* OsPAs in Pmn21, at 8 GPa: HSEsol calculated Eg^dir 1.754 eV
* MoWSe4, isolated sheet: LDA calculated Eg^dir 1.586 eV
* ScInGa2O6 in P-3m1, -3% biaxial strain in the (10-10) plane: HSE06 calculated Eg^dir 4.213 eV
* Bi2Se3, sheet: HSE06 calculated Eg^dir 1.795 eV
* Ag3Cu2Cl5 in C2/m, -3% biaxial strain in the (010) plane, other dimensions held: LDA calculated Eg^dir 0.630 eV
* Cs2PtI6 in Fm-3m: HSE06 calculated Eg^dir 1.231 eV; vs lab value: optical gap = 1.3 eV (powder, UV-vis-NIR with integrating sphere)
* zinc-blende ZnTe: GW (G0W0@PBE) calculated Eg^dir 1.948 eV; vs lab value: band gap = 2.25 eV (zinc blende)
* SnSiO4 in Cmmm, +1% biaxial strain in the (001) plane, other dimensions held: GW (G0W0@PBE) calculated Eg^dir 3.832 eV